Relaxed structures from a DFT study of Ta on Bi's site in Bi2Te3 (R-3m)

They can include metastable forms and reference structures, such as a clean host or a free molecule. Learned potentials proposed many of the starting structures, and made any amorphous part.

A periodic cell (Bi19TaTe30, charge +2), relaxed in r2SCAN+rVV10 with forces of up to 0.13 eV/Å left:
50
Lattice="-10.9873 3.8061 0 -2.1975 6.3435 -10.4599 -2.1975 -8.8809 -10.4599" pbc="T T T"
Te -4.41 -2.512 -20.89
Bi -8.77 -0.082 -18.931
Bi -13.161 0.006 -18.861
Te -13.19 2.543 -17.169
Te -10.961 -1.253 -17.119
Te -6.614 -1.314 -17.113
Te -8.771 -2.501 -14.269
Te -4.355 -2.467 -14.3
Te -13.171 -2.496 -14.249
Te -10.942 1.293 -14.221
Te -6.576 1.319 -14.241
Te -13.178 5.118 -14.236
Te -8.791 5.086 -14.22
Bi -6.581 -3.799 -12.578
Bi -13.208 -0.002 -12.568
Bi -10.972 -3.8 -12.489
Bi -8.824 0.009 -12.528
Bi -4.412 0.038 -12.502
Bi -6.571 3.801 -12.482
Bi -10.962 3.873 -12.519
Bi -13.17 7.607 -12.488
Te -8.769 -5.068 -10.484
Te -10.996 -1.263 -10.456
Te -4.401 -4.867 -10.351
Te -8.786 2.546 -10.401
Te -4.391 2.531 -10.434
Te -11.002 6.325 -10.417
Te -6.599 6.34 -10.412
Te -6.391 -1.393 -10.336
Te -2.414 -1.345 -10.249
Bi -2.23 -6.417 -8.472
Bi -8.823 -2.488 -8.477
Ta -4.386 -2.549 -8.529
Bi -10.992 1.316 -8.408
Bi -6.625 1.254 -8.404
Bi -4.393 5.033 -8.357
Bi -2.191 1.268 -8.345
Bi -8.785 5.063 -8.347
Te -6.373 -3.693 -6.976
Te -2.456 -3.69 -6.912
Te -4.428 -0.289 -6.835
Te -8.845 -0.032 -6.667
Te -6.601 3.724 -6.629
Te -11.001 3.772 -6.606
Te -2.181 3.778 -6.63
Te -2.19 -1.238 -3.796
Te -4.381 2.54 -3.828
Te -8.773 2.564 -3.775
Bi -2.202 1.258 -2.087
Bi -6.592 1.307 -2.024

A periodic cell (Bi19TaTe30, atomic moments summing to 1.4 μB), relaxed in r2SCAN+rVV10 with forces of up to 0.11 eV/Å left:
50
Lattice="-10.9873 3.8061 0 -2.1975 6.3435 -10.4599 -2.1975 -8.8809 -10.4599" pbc="T T T"
Bi -13.18 0.007 -18.861
Bi -8.773 -0.027 -18.905
Te -10.98 -1.259 -17.125
Te -6.604 -1.297 -17.134
Te -13.187 2.53 -17.137
Te -13.171 -2.492 -14.263
Te -8.776 -2.487 -14.262
Te -4.36 -2.488 -14.288
Te -6.576 1.322 -14.255
Te -10.946 1.295 -14.22
Te -13.163 5.12 -14.234
Te -8.794 5.094 -14.225
Bi -10.986 -3.783 -12.494
Bi -6.576 -3.797 -12.548
Bi -13.184 -0.003 -12.534
Bi -8.804 0.018 -12.534
Bi -4.395 0.023 -12.511
Bi -6.609 3.8 -12.464
Bi -10.967 3.864 -12.508
Bi -13.186 7.641 -12.488
Te -2.213 -8.873 -10.459
Te -8.791 -5.066 -10.479
Te -10.987 -1.254 -10.477
Te -4.412 -4.903 -10.37
Te -6.424 -1.369 -10.363
Te -4.402 2.522 -10.442
Te -8.782 2.551 -10.422
Te -11.003 6.338 -10.427
Te -6.587 6.336 -10.449
Te -2.35 -1.334 -10.289
Ta -4.394 -2.545 -8.587
Bi -2.192 -6.347 -8.423
Bi -8.771 -2.524 -8.424
Bi -6.61 1.233 -8.382
Bi -2.222 1.245 -8.363
Bi -11.007 1.272 -8.379
Bi -4.392 5.043 -8.384
Bi -8.788 5.06 -8.376
Te -6.379 -3.728 -6.925
Te -2.437 -3.7 -6.893
Te -4.421 -0.296 -6.823
Te -8.826 -0.057 -6.632
Te -6.598 3.744 -6.639
Te -11.007 3.768 -6.626
Te -2.211 3.773 -6.643
Te -2.201 -1.234 -3.798
Te -4.386 2.542 -3.819
Te -8.769 2.576 -3.78
Bi -2.208 1.259 -2.081
Bi -6.6 1.298 -2.012

A periodic cell (Bi19TaTe30, charge -2), relaxed in r2SCAN+rVV10 with forces of up to 0.16 eV/Å left:
50
Lattice="-10.9873 3.8061 0 -2.1975 6.3435 -10.4599 -2.1975 -8.8809 -10.4599" pbc="T T T"
Bi -13.162 0.021 -18.896
Bi -8.744 -0.041 -18.935
Te -6.574 -1.291 -17.152
Te -10.954 -1.236 -17.162
Te -13.163 2.554 -17.163
Te -8.757 -2.452 -14.304
Te -4.348 -2.472 -14.28
Te -13.099 -2.395 -14.287
Te -6.504 1.322 -14.251
Te -10.891 1.32 -14.239
Te -8.877 5.032 -14.161
Te -13.135 5.171 -14.249
Bi -6.57 -3.877 -12.58
Bi -8.751 -0.007 -12.582
Bi -10.973 -3.757 -12.539
Bi -4.357 0.039 -12.519
Bi -13.149 0.061 -12.529
Bi -13.201 7.666 -12.529
Bi -11.053 3.76 -12.444
Bi -6.632 3.814 -12.419
Te -8.771 -5.073 -10.5
Te -13.168 -5.049 -10.488
Te -10.96 -1.228 -10.493
Te -4.379 2.542 -10.451
Te -6.553 6.342 -10.504
Te -4.394 -4.886 -10.423
Te -6.383 -1.364 -10.381
Te -8.789 2.549 -10.403
Te -11.056 6.35 -10.403
Te -2.388 -1.309 -10.194
Ta -4.403 -2.596 -8.558
Bi -8.756 -2.518 -8.472
Bi -2.143 -6.326 -8.422
Bi -10.987 1.309 -8.381
Bi -6.581 1.251 -8.387
Bi -4.366 5.045 -8.403
Bi -8.773 5.091 -8.42
Bi -2.211 1.301 -8.284
Te -6.375 -3.758 -6.955
Te -2.485 -3.689 -6.902
Te -4.453 -0.471 -6.863
Te -8.807 -0.045 -6.68
Te -6.584 3.756 -6.66
Te -10.98 3.799 -6.626
Te -2.208 3.795 -6.607
Te -2.24 -1.159 -3.81
Te -4.385 2.502 -3.831
Te -8.756 2.586 -3.806
Bi -2.207 1.286 -2.09
Bi -6.677 1.228 -1.98

A periodic cell (Bi19TaTe30, charge -2, atomic moments summing to 1.4 μB), relaxed in r2SCAN+rVV10 with forces of up to 0.13 eV/Å left:
50
Lattice="-10.9873 3.8061 0 -2.1975 6.3435 -10.4599 -2.1975 -8.8809 -10.4599" pbc="T T T"
Bi -13.175 0.015 -18.884
Bi -8.755 -0.029 -18.919
Te -10.967 -1.249 -17.15
Te -6.595 -1.303 -17.147
Te -13.174 2.529 -17.136
Te -8.755 -2.471 -14.277
Te -4.353 -2.484 -14.268
Te -13.127 -2.424 -14.276
Te -6.541 1.323 -14.264
Te -10.891 1.307 -14.237
Te -8.846 5.049 -14.195
Te -13.143 5.131 -14.227
Bi -8.76 0.019 -12.552
Bi -10.986 -3.754 -12.516
Bi -6.586 -3.84 -12.542
Bi -13.158 0.031 -12.517
Bi -4.373 0.017 -12.522
Bi -11.001 3.799 -12.466
Bi -13.206 7.66 -12.507
Bi -6.631 3.793 -12.436
Te -8.791 -5.079 -10.487
Te -10.973 -1.233 -10.483
Te -6.567 6.329 -10.497
Te -4.381 -4.898 -10.4
Te -6.422 -1.369 -10.369
Te -8.797 2.546 -10.419
Te -4.4 2.53 -10.447
Te -11.046 6.345 -10.402
Te -2.385 -1.305 -10.245
Ta -4.408 -2.58 -8.54
Bi -2.161 -6.345 -8.408
Bi -8.763 -2.525 -8.439
Bi -6.603 1.217 -8.362
Bi -11.026 1.294 -8.366
Bi -4.385 5.036 -8.403
Bi -8.775 5.082 -8.41
Bi -2.226 1.277 -8.309
Te -6.398 -3.762 -6.947
Te -2.459 -3.72 -6.879
Te -4.472 -0.394 -6.823
Te -8.834 -0.055 -6.647
Te -11.003 3.796 -6.63
Te -6.598 3.753 -6.646
Te -2.229 3.782 -6.615
Te -2.215 -1.197 -3.802
Te -4.401 2.523 -3.809
Te -8.764 2.597 -3.789
Bi -2.22 1.272 -2.076
Bi -6.663 1.241 -1.986
Te -10.989 3.821 -0.024

A periodic cell (Bi19TaTe30, charge -4), relaxed in r2SCAN+rVV10:
50
Lattice="-10.9873 3.8061 0 -2.1975 6.3435 -10.4599 -2.1975 -8.8809 -10.4599" pbc="T T T"
Te -15.344 1.251 -20.897
Bi -8.66 0.1 -18.933
Bi -13.167 -0.021 -18.771
Te -13.054 2.581 -17.156
Te -6.558 -1.304 -17.146
Te -10.877 -1.194 -17.103
Te -13.112 -2.716 -14.405
Te -4.373 -2.546 -14.446
Te -10.896 1.331 -14.254
Te -6.815 1.455 -14.297
Te -13.106 5.194 -14.28
Te -8.71 -2.455 -14.192
Te -8.77 5.145 -14.143
Bi -4.407 0.035 -12.791
Bi -13.152 -0.094 -12.735
Bi -10.964 -3.764 -12.474
Bi -6.511 -3.758 -12.468
Bi -8.814 0.089 -12.498
Bi -10.932 3.871 -12.466
Bi -13.198 7.626 -12.418
Bi -6.662 3.799 -12.321
Te -2.446 -1.406 -11.018
Te -8.714 -5.02 -10.479
Te -11.033 -1.207 -10.488
Te -4.376 2.468 -10.471
Te -8.857 2.574 -10.368
Te -10.987 6.338 -10.415
Te -6.534 6.353 -10.4
Te -4.234 -4.734 -10.307
Te -6.211 -1.254 -10.306
Ta -3.859 -2.224 -8.605
Bi -8.635 -2.358 -8.474
Bi -2.131 -6.4 -8.386
Bi -2.503 0.467 -8.393
Bi -11.805 1.388 -8.372
Bi -4.294 4.946 -8.35
Bi -6.66 1.272 -8.25
Bi -8.867 5.039 -8.23
Te -6.201 -3.554 -7.143
Te -8.813 -0.017 -6.661
Te -2.108 3.744 -6.675
Te -2.585 -3.874 -6.649
Te -4.555 -0.356 -6.563
Te -6.559 3.785 -6.56
Te -10.935 3.786 -6.456
Te -2.22 -1.236 -3.715
Te -8.723 2.559 -3.708
Te -4.334 2.6 -3.733
Bi -2.172 1.256 -2.083
Bi -6.605 1.276 -1.892

A periodic cell (Bi19TaTe30, charge -3, atomic moments summing to 0.7 μB), relaxed in r2SCAN+rVV10 with forces of up to 0.26 eV/Å left:
50
Lattice="-10.9873 3.8061 0 -2.1975 6.3435 -10.4599 -2.1975 -8.8809 -10.4599" pbc="T T T"
Te -15.347 1.264 -20.883
Bi -8.674 0.086 -18.939
Bi -13.172 -0.007 -18.757
Te -6.568 -1.303 -17.152
Te -13.056 2.597 -17.153
Te -10.89 -1.215 -17.109
Te -13.107 -2.717 -14.413
Te -4.37 -2.514 -14.444
Te -6.827 1.448 -14.319
Te -13.085 5.191 -14.279
Te -8.714 -2.459 -14.203
Te -10.892 1.351 -14.243
Te -8.757 5.137 -14.148
Bi -4.422 0.041 -12.771
Bi -13.148 -0.074 -12.738
Bi -10.96 -3.768 -12.482
Bi -6.508 -3.756 -12.478
Bi -8.816 0.087 -12.506
Bi -10.932 3.914 -12.446
Bi -13.189 7.606 -12.42
Bi -6.651 3.784 -12.334
Te -2.461 -1.409 -10.98
Te -8.712 -5.019 -10.486
Te -11.037 -1.197 -10.49
Te -4.362 2.466 -10.452
Te -8.844 2.562 -10.361
Te -10.981 6.345 -10.404
Te -6.531 6.34 -10.405
Te -4.242 -4.761 -10.315
Te -6.225 -1.257 -10.326
Ta -3.921 -2.254 -8.603
Bi -8.644 -2.371 -8.466
Bi -2.148 -6.388 -8.416
Bi -2.444 0.514 -8.358
Bi -6.671 1.253 -8.288
Bi -11.785 1.374 -8.35
Bi -8.85 5.039 -8.269
Bi -4.3 4.953 -8.335
Te -6.202 -3.57 -7.096
Te -8.805 -0.025 -6.656
Te -2.108 3.754 -6.658
Te -2.593 -3.877 -6.636
Te -4.548 -0.3 -6.58
Te -6.568 3.772 -6.567
Te -10.981 3.768 -6.457
Te -2.218 -1.247 -3.731
Te -8.719 2.551 -3.705
Te -4.322 2.592 -3.746
Bi -2.148 1.247 -2.09
Bi -6.577 1.286 -1.9

A periodic cell (Bi19TaTe30, charge -1, atomic moments summing to 2.1 μB), relaxed in r2SCAN+rVV10 with forces of up to 0.11 eV/Å left:
50
Lattice="-10.9873 3.8061 0 -2.1975 6.3435 -10.4599 -2.1975 -8.8809 -10.4599" pbc="T T T"
Bi -13.183 0.002 -18.867
Bi -8.779 -0.023 -18.886
Te -10.99 -1.272 -17.121
Te -6.601 -1.295 -17.133
Te -13.181 2.525 -17.131
Te -13.168 -2.487 -14.255
Te -8.765 -2.471 -14.267
Te -4.36 -2.485 -14.273
Te -6.567 1.328 -14.271
Te -10.944 1.291 -14.213
Te -13.16 5.12 -14.231
Te -8.81 5.075 -14.238
Bi -10.98 -3.779 -12.502
Bi -6.57 -3.801 -12.537
Bi -13.175 0.006 -12.504
Bi -8.782 0.025 -12.539
Bi -4.391 0.023 -12.512
Bi -10.971 3.838 -12.499
Bi -6.617 3.808 -12.461
Bi -13.199 7.644 -12.493
Te -8.787 -5.08 -10.485
Te -10.982 -1.251 -10.484
Te -6.59 6.327 -10.466
Te -4.407 -4.907 -10.368
Te -6.427 -1.37 -10.36
Te -4.402 2.53 -10.445
Te -8.79 2.555 -10.432
Te -10.998 6.353 -10.44
Te -2.357 -1.312 -10.299
Ta -4.395 -2.564 -8.544
Bi -2.177 -6.344 -8.407
Bi -8.766 -2.531 -8.424
Bi -6.602 1.234 -8.367
Bi -11.021 1.271 -8.389
Bi -2.217 1.254 -8.351
Bi -4.39 5.048 -8.395
Bi -8.792 5.061 -8.391
Te -6.393 -3.735 -6.927
Te -2.434 -3.71 -6.881
Te -4.424 -0.323 -6.845
Te -8.831 -0.054 -6.646
Te -11.012 3.767 -6.629
Te -6.597 3.752 -6.636
Te -2.217 3.783 -6.634
Te -2.211 -1.214 -3.798
Te -4.381 2.538 -3.821
Te -8.767 2.583 -3.79
Bi -2.216 1.273 -2.072
Bi -6.611 1.278 -2.025
Te -0.004 0.004 -0.016

A periodic cell (Bi19TaTe30, charge +1, atomic moments summing to 0.7 μB), relaxed in r2SCAN+rVV10 with forces of up to 0.13 eV/Å left:
50
Lattice="-10.9873 3.8061 0 -2.1975 6.3435 -10.4599 -2.1975 -8.8809 -10.4599" pbc="T T T"
Te -4.418 -2.513 -20.898
Bi -13.178 0.007 -18.857
Bi -8.776 -0.035 -18.907
Te -10.977 -1.259 -17.126
Te -6.617 -1.303 -17.117
Te -13.21 2.531 -17.143
Te -13.181 -2.495 -14.254
Te -8.783 -2.494 -14.27
Te -4.373 -2.473 -14.293
Te -10.955 1.302 -14.228
Te -6.588 1.329 -14.248
Te -13.174 5.118 -14.234
Te -8.795 5.092 -14.212
Bi -6.592 -3.791 -12.577
Bi -13.187 -0.006 -12.554
Bi -10.988 -3.787 -12.487
Bi -8.822 0.027 -12.537
Bi -4.414 0.026 -12.497
Bi -6.601 3.795 -12.455
Bi -10.974 3.875 -12.515
Bi -13.187 7.616 -12.485
Te -8.794 -5.066 -10.476
Te -11.005 -1.253 -10.478
Te -4.414 -4.883 -10.366
Te -6.426 -1.391 -10.354
Te -8.785 2.542 -10.417
Te -4.403 2.523 -10.427
Te -11.008 6.329 -10.417
Te -6.6 6.35 -10.424
Te -2.391 -1.342 -10.262
Ta -4.405 -2.54 -8.575
Bi -2.219 -6.379 -8.458
Bi -8.8 -2.524 -8.427
Bi -6.641 1.234 -8.401
Bi -11.009 1.276 -8.377
Bi -4.402 5.043 -8.365
Bi -8.792 5.054 -8.358
Bi -2.208 1.247 -8.344
Te -6.391 -3.704 -6.925
Te -2.46 -3.699 -6.915
Te -4.44 -0.291 -6.829
Te -8.84 -0.057 -6.63
Te -6.606 3.723 -6.633
Te -11.002 3.764 -6.609
Te -2.201 3.773 -6.631
Te -2.201 -1.246 -3.789
Te -4.39 2.538 -3.823
Te -8.782 2.567 -3.769
Bi -2.214 1.246 -2.079
Bi -6.601 1.309 -2.013

A periodic cell (Bi19TaTe30, charge -2), relaxed in r2SCAN+rVV10 with forces of up to 0.24 eV/Å left:
50
Lattice="-10.9873 3.8061 0 -2.1975 6.3435 -10.4599 -2.1975 -8.8809 -10.4599" pbc="T T T"
Te -15.345 1.285 -20.865
Bi -8.683 0.073 -18.936
Bi -13.166 -0.012 -18.75
Te -6.568 -1.305 -17.152
Te -13.071 2.591 -17.156
Te -10.89 -1.222 -17.103
Te -13.093 -2.712 -14.409
Te -4.378 -2.486 -14.433
Te -6.818 1.438 -14.324
Te -13.084 5.195 -14.279
Te -8.708 -2.478 -14.217
Te -10.902 1.359 -14.239
Te -8.759 5.132 -14.145
Bi -13.156 -0.054 -12.732
Bi -4.434 0.052 -12.737
Bi -10.948 -3.766 -12.48
Bi -6.512 -3.767 -12.502
Bi -8.821 0.084 -12.524
Bi -10.942 3.935 -12.456
Bi -13.171 7.591 -12.425
Bi -6.644 3.779 -12.345
Te -2.48 -1.401 -10.937
Te -8.71 -5.026 -10.488
Te -11.037 -1.192 -10.492
Te -4.348 2.471 -10.443
Te -8.834 2.555 -10.363
Te -10.977 6.334 -10.4
Te -6.531 6.335 -10.4
Te -4.249 -4.769 -10.308
Te -6.224 -1.29 -10.328
Ta -3.964 -2.275 -8.586
Bi -2.153 -6.406 -8.464
Bi -8.673 -2.38 -8.463
Bi -6.693 1.25 -8.355
Bi -2.375 0.592 -8.309
Bi -11.789 1.374 -8.332
Bi -8.828 5.047 -8.282
Bi -4.305 4.962 -8.324
Te -6.219 -3.567 -7.095
Te -8.794 -0.018 -6.669
Te -2.618 -3.878 -6.642
Te -4.532 -0.28 -6.615
Te -6.578 3.746 -6.592
Te -2.112 3.758 -6.639
Te -10.99 3.765 -6.438
Te -4.32 2.58 -3.756
Te -2.205 -1.252 -3.726
Te -8.714 2.551 -3.697
Bi -2.132 1.243 -2.095
Bi -6.562 1.296 -1.902

A periodic cell (Bi37TaTe57, charge +2), relaxed in r2SCAN+rVV10:
95
Lattice="-4.3949 10.1496 -10.4599 -15.3822 3.8061 0 -4.3949 12.687 10.4599" pbc="T T T"
Bi -17.594 12.678 -8.433
Bi -13.216 12.666 -8.438
Bi -8.808 12.661 -8.423
Te -13.167 15.215 -6.762
Te -4.394 7.612 -6.731
Te -15.382 11.4 -6.741
Te -10.996 11.41 -6.726
Te -6.59 11.406 -6.728
Te -17.571 15.223 -6.743
Te -8.784 15.202 -6.745
Te -4.4 10.169 -3.758
Te -13.177 17.773 -3.78
Te -10.988 6.359 -3.733
Te -6.593 6.364 -3.732
Te -17.578 10.163 -3.743
Te -13.167 10.156 -3.73
Te -8.781 10.16 -3.729
Te -15.366 13.966 -3.736
Te -10.957 13.961 -3.699
Te -6.583 13.975 -3.732
Te -17.581 17.778 -3.736
Te -8.783 17.778 -3.74
Bi -4.388 5.07 -2.05
Bi -6.588 8.889 -2.065
Bi -17.566 12.693 -2.085
Bi -8.79 12.712 -2.053
Bi -19.771 16.522 -2.066
Bi -15.364 16.52 -2.052
Bi -13.176 5.088 -2.044
Bi -8.794 5.09 -2.025
Bi -15.357 8.892 -2.039
Bi -10.969 8.876 -2.019
Bi -13.18 12.671 -2.016
Bi -10.954 16.546 -2.031
Bi -6.562 16.521 -2.019
Bi -17.585 20.331 -2.024
Bi -13.155 20.33 -2.034
Bi -8.753 20.316 -2.033
Te -0.004 0.007 -0.004
Te -10.986 3.816 -0.003
Te -6.585 3.842 0.013
Te -2.199 3.831 0.01
Te -13.186 7.617 -0.011
Te -8.776 7.626 -0.001
Te -15.389 11.426 -0.025
Te -10.958 11.421 0.015
Te -13.19 15.216 0.018
Te -8.784 15.213 0.019
Te -19.782 19.032 -0.01
Te -15.395 19.036 0.014
Te -10.991 19.033 0.002
Te -21.982 22.841 -0.005
Te -17.584 22.84 -0.007
Te -13.193 22.834 -0.004
Te -4.404 7.868 0.135
Te -6.385 11.291 0.148
Te -17.762 15.127 0.123
Ta -4.412 10.145 1.865
Bi -15.396 6.324 2.03
Bi -11.007 6.341 2.007
Bi -6.6 6.302 2
Bi -17.629 10.098 1.968
Bi -13.23 10.157 2.004
Bi -8.832 10.157 2.017
Bi -15.358 14.002 1.983
Bi -6.641 13.952 2.003
Bi -17.541 17.777 1.991
Bi -13.179 17.774 2.046
Bi -8.808 17.768 2.037
Bi -19.794 21.549 2.02
Bi -15.39 21.573 2.04
Bi -11.001 21.564 2.034
Bi -11.007 13.961 2.054
Te -17.844 12.837 3.447
Te -6.356 9.018 3.524
Te -19.777 16.21 3.464
Te -15.425 8.9 3.688
Te -11.001 8.9 3.702
Te -13.227 12.69 3.718
Te -8.798 12.692 3.732
Te -15.376 16.498 3.723
Te -10.989 16.501 3.747
Te -6.598 16.462 3.712
Te -17.589 20.272 3.717
Te -13.187 20.3 3.738
Te -15.39 11.441 6.732
Te -10.984 11.441 6.734
Te -6.589 11.44 6.715
Te -17.592 15.232 6.713
Te -13.187 15.244 6.733
Te -19.785 19.032 6.717
Te -8.8 15.274 6.755
Bi -15.376 13.98 8.423
Bi -10.999 13.951 8.439
Bi -6.558 13.951 8.42

A periodic cell (Bi37TaTe57, atomic moments summing to 1.4 μB), relaxed in r2SCAN+rVV10:
95
Lattice="-4.3949 10.1496 -10.4599 -15.3822 3.8061 0 -4.3949 12.687 10.4599" pbc="T T T"
Bi -17.593 12.681 -8.431
Bi -13.197 12.676 -8.439
Bi -8.797 12.676 -8.439
Te -4.396 7.607 -6.733
Te -15.38 11.415 -6.736
Te -10.985 11.414 -6.737
Te -6.595 11.408 -6.736
Te -17.576 15.22 -6.737
Te -13.169 15.217 -6.749
Te -8.78 15.209 -6.74
Te -13.188 17.745 -3.75
Te -10.987 6.359 -3.721
Te -6.585 6.365 -3.711
Te -17.584 10.165 -3.72
Te -13.179 10.167 -3.72
Te -8.772 10.166 -3.71
Te -4.399 10.163 -3.729
Te -10.933 13.942 -3.689
Te -15.375 13.966 -3.709
Te -6.592 13.968 -3.716
Te -17.58 17.775 -3.707
Te -8.79 17.77 -3.717
Bi -13.182 5.08 -2.035
Bi -8.784 5.09 -2.018
Bi -4.384 5.1 -2.011
Bi -15.361 8.89 -2.027
Bi -10.971 8.892 -2.018
Bi -6.576 8.898 -2.02
Bi -17.56 12.694 -2.042
Bi -13.156 12.69 -1.998
Bi -8.761 12.696 -2.01
Bi -19.775 16.509 -2.029
Bi -15.376 16.497 -2.003
Bi -10.972 16.497 -2.001
Bi -6.583 16.512 -2.014
Bi -17.582 20.315 -2.022
Bi -13.18 20.298 -2.021
Bi -8.791 20.309 -2.031
Te -0.004 0.003 0.003
Te -10.988 3.809 0
Te -6.591 3.817 0.006
Te -2.194 3.814 0.002
Te -13.184 7.613 -0.004
Te -8.785 7.618 0.003
Te -15.376 11.421 -0.008
Te -10.976 11.419 0.007
Te -13.179 15.224 0.008
Te -8.784 15.217 0.02
Te -19.778 19.034 0.008
Te -15.401 19.035 0.015
Te -10.99 19.025 0.012
Te -21.982 22.84 0.003
Te -17.587 22.837 0.004
Te -13.194 22.822 0.001
Te -4.389 7.802 0.128
Te -6.43 11.321 0.13
Te -17.732 15.135 0.115
Ta -4.396 10.136 1.843
Bi -15.394 6.336 2.029
Bi -10.994 6.336 2.021
Bi -6.588 6.337 2.033
Bi -13.192 10.143 2.024
Bi -17.586 10.151 2.026
Bi -11.006 13.945 2.044
Bi -6.595 13.933 2.042
Bi -17.607 17.746 2.042
Bi -13.21 17.748 2.036
Bi -8.803 17.748 2.039
Bi -19.795 21.556 2.031
Bi -15.402 21.558 2.038
Bi -11.006 21.555 2.028
Bi -8.791 10.143 2.051
Bi -15.402 13.94 2.052
Te -6.364 8.998 3.536
Te -17.811 12.806 3.509
Te -19.782 16.201 3.53
Te -15.386 8.886 3.719
Te -10.981 8.872 3.722
Te -13.2 12.666 3.74
Te -8.792 12.681 3.74
Te -15.395 16.481 3.737
Te -10.996 16.489 3.734
Te -6.584 16.469 3.736
Te -17.596 20.28 3.735
Te -13.191 20.285 3.731
Te -15.397 11.435 6.74
Te -10.983 11.432 6.745
Te -6.611 11.435 6.739
Te -17.596 15.23 6.728
Te -13.189 15.236 6.743
Te -19.788 19.027 6.731
Te -8.796 15.286 6.772
Bi -15.386 13.969 8.43
Bi -10.99 13.968 8.448
Bi -6.581 13.97 8.452

A periodic cell (Bi37TaTe57, charge -1, atomic moments summing to 2.1 μB), relaxed in r2SCAN+rVV10:
95
Lattice="-4.3949 10.1496 -10.4599 -15.3822 3.8061 0 -4.3949 12.687 10.4599" pbc="T T T"
Bi -17.597 12.682 -8.433
Bi -13.203 12.677 -8.445
Bi -8.805 12.679 -8.446
Te -4.403 7.601 -6.734
Te -15.387 11.418 -6.736
Te -10.992 11.416 -6.743
Te -6.603 11.41 -6.741
Te -17.581 15.218 -6.737
Te -13.182 15.216 -6.743
Te -8.788 15.211 -6.734
Te -10.989 6.358 -3.72
Te -6.585 6.355 -3.707
Te -17.593 10.167 -3.711
Te -13.185 10.166 -3.718
Te -8.78 10.17 -3.706
Te -4.395 10.171 -3.725
Te -10.928 13.932 -3.683
Te -15.382 13.969 -3.697
Te -6.595 13.965 -3.708
Te -13.2 17.741 -3.744
Te -17.589 17.765 -3.702
Te -8.8 17.769 -3.723
Bi -13.188 5.077 -2.036
Bi -8.78 5.087 -2.021
Bi -4.384 5.115 -1.992
Bi -15.371 8.891 -2.027
Bi -10.97 8.892 -2.016
Bi -6.568 8.901 -2.012
Bi -17.572 12.701 -2.017
Bi -13.157 12.688 -1.997
Bi -8.753 12.686 -1.994
Bi -19.774 16.502 -2.012
Bi -15.391 16.487 -1.991
Bi -10.977 16.483 -1.997
Bi -6.59 16.506 -2.011
Bi -17.584 20.311 -2.024
Bi -13.209 20.283 -2.023
Bi -8.81 20.307 -2.039
Te -0.006 0.003 0
Te -10.995 3.806 -0.001
Te -6.604 3.809 -0.002
Te -2.197 3.801 -0.005
Te -13.189 7.609 -0.006
Te -8.787 7.613 0.002
Te -15.382 11.421 -0.005
Te -10.982 11.414 0.007
Te -13.182 15.223 0.01
Te -8.794 15.221 0.016
Te -19.785 19.036 0.012
Te -15.398 19.043 0.01
Te -10.992 19.027 0.006
Te -21.984 22.843 0.002
Te -17.59 22.834 0
Te -13.193 22.824 -0.002
Te -4.402 7.797 0.122
Te -6.438 11.313 0.129
Te -17.735 15.142 0.127
Ta -4.402 10.136 1.909
Bi -15.396 6.336 2.027
Bi -10.993 6.339 2.017
Bi -13.198 10.145 2.023
Bi -17.594 10.154 2.042
Bi -11.003 13.941 2.036
Bi -13.218 17.75 2.028
Bi -8.807 17.746 2.03
Bi -19.8 21.556 2.028
Bi -15.408 21.558 2.03
Bi -11.01 21.553 2.022
Bi -6.603 6.348 2.06
Bi -8.784 10.131 2.062
Bi -15.411 13.938 2.063
Bi -6.591 13.926 2.069
Bi -17.616 17.757 2.075
Te -17.812 12.802 3.521
Te -19.783 16.196 3.533
Te -6.362 8.999 3.562
Te -15.389 8.885 3.723
Te -10.988 8.871 3.721
Te -13.198 12.666 3.737
Te -8.794 12.674 3.745
Te -15.396 16.483 3.74
Te -11.001 16.484 3.724
Te -6.59 16.471 3.739
Te -17.601 20.296 3.746
Te -13.196 20.288 3.726
Te -15.406 11.432 6.74
Te -11.002 11.433 6.745
Te -6.622 11.429 6.736
Te -17.596 15.227 6.724
Te -13.193 15.233 6.738
Te -19.785 19.028 6.729
Te -8.793 15.297 6.773
Bi -15.393 13.965 8.424
Bi -10.987 13.984 8.449
Bi -6.589 13.972 8.447
